[HSE06 hybrid DFT] B7P2As3Sb2 [R3m], +3.6% biaxial strain in the (11-20) plane, other dimensions held: calculated band gap = 0.79 eV
[r2SCAN+D4] rhombohedral indium monoselenide, (0001) in-plane biaxial strain of -1.2%: average volume per atom = 29.4 A^3/atom
[r2SCAN meta-GGA] AgTlSe [Pnma], -1.6% biaxial strain in the (010) plane (remark: without LO-TO splitting): highest phonon wavenumber at q = 0 (without LO–TO splitting) = 158 cm-1
[HISS] TaCuSe2 [No. 186] (remark: doubtful): calculated smallest direct gap = 1.679 eV
[GGA-PBEsol] HgZn4Te5 [No. 160], ε = +3% along [1-100], all other strain components zero: lowest optical phonon frequency at Γ (imaginary shown as negative) = 21.62 cm-1
[r2SCAN meta-GGA] Cs2Ag2SeTe [No. 187]: enthalpy of formation = -0.80 eV per atom
[vdW-DF3-opt1] Ba2YAgO4 [No. 123]: C44 = -51.64 GPa
[r2SCANh+SOC] HfZrGe2O8 [No. 8], at a pressure of 20 GPa: calculated band gap = 5.85 eV
[GGA-PBEsol] MgHgCd2Te4 [No. 8]: electron effective mass = 0.05 m_0
[GGA-PBEsol] PtSeTe [C2/m]: cell length a = 12.18 Å, b-axis lattice constant = 3.898 Å, length of lattice vector c = 6.742 Å, crystal density = 9.859 g/cm³, nearest-neighbor distance averaged over all atoms = 2.577 Å, β (conventional cell) = 122.3 deg
[SevenNet-l3i5 (machine-learned potential)] Ti2YS [No. 160]: enthalpy of formation = -0.71 eV per atom
[r2SCAN meta-GGA] palladium diantimonide [No. 58], under uniaxial strain of +1.2% in the [010] direction: average volume per atom = 24.1 A^3/atom [experimental value: unstrained PdSb2 (Pa-3): volume = 22.45 Å³/atom (diffraction)]
[GGA-PBEsol] Nb2PtAl3 [No. 194]: bulk modulus K = 179 GPa
[r2SCAN meta-GGA] Ti3GeTe8 [No. 3] (remark: doubtful: the cell and its end members may not have kept one structure): mixing energy relative to GeTe2 and TiTe2 in the Pbcn structure = 27.49 meV per atom
[GGA-PBEsol] TiAu4 [No. 87], (110) in-plane biaxial strain of +2.4%: elastic strain energy = 12.00 meV per atom, average in-plane normal stress (+ tensile, − compressive) = 4.630 GPa
[r2SCAN meta-GGA] V3CN2 [No. 38], lattice fixed to that of Ta3CN2: density of states N(E) averaged over approximately E_F ± 0.2 eV = 0.317 states/eV per atom, free-carrier plasma energy averaged over all directions = 2.661 eV, direction-averaged resistivity scaling figure of merit (ρ_0λ) = 22.62 10⁻¹⁶ Ω m²